Computed values

compound & symmetry & system & method & result & observed \\
\hline
YRu$_5$Si$_3$B & P4/nmm, No. 129 & nonmagnetic calculation & r2SCAN & mean atomic volume 14.1 Å³/atom & - \\
NaAcRe$_2$O$_6$ & Pmma, No. 51 & - & r2SCAN & theoretical band-gap energy 1.24 eV & - \\
ordered W$_{0.5}$Mo$_{0.5}$F$_3$ & P4/mmm, No. 123 & element: Mo & PBEsol+U+V & mean Hubbard parameter U from linear-response calculations 4.56 eV; mean extended Hubbard parameter V for metal–ligand pairs (linear response) 1.59 eV; d character of the VBM (PBEsol+U+V) 76 % & - \\
Zn2In2S5 & R3m & - & r2SCAN+rVV10 & mean atomic volume 21.8 Å³/atom & volume = 22.00 Å³/atom (diffraction) \\
elpasolite CLYC & Fm$\bar{3}$m, No. 225 & - & r2SCAN & magnetic moment 0.00 μB per atom & - \\
CaBe2N2 & P-3m1 & - & HSE06 & formation enthalpy -1.06 eV per atom & - \\
trinickel silicide (Ni$_3$Si) & Fm$\bar{3}$m, No. 225 & - & r2SCAN & ρ 8.09 g/cm3; formation energy ΔE$_{cp}$ relative to the most competing phases 82 meV/atom; atomisation energy per atom 5.01 eV per atom; DOS at E$_F$ 0.63 per eV per atom & Ni3Si (cubic, Pm-3m): density = 7.87 g/cm³ (calculated from X-ray lattice constants) \\
CsCoFeO4 & I-4 & - & r2SCAN+U & ρ 3.73 g/cm3; formation energy ΔE$_{cp}$ relative to the most competing phases 68 meV/atom & - \\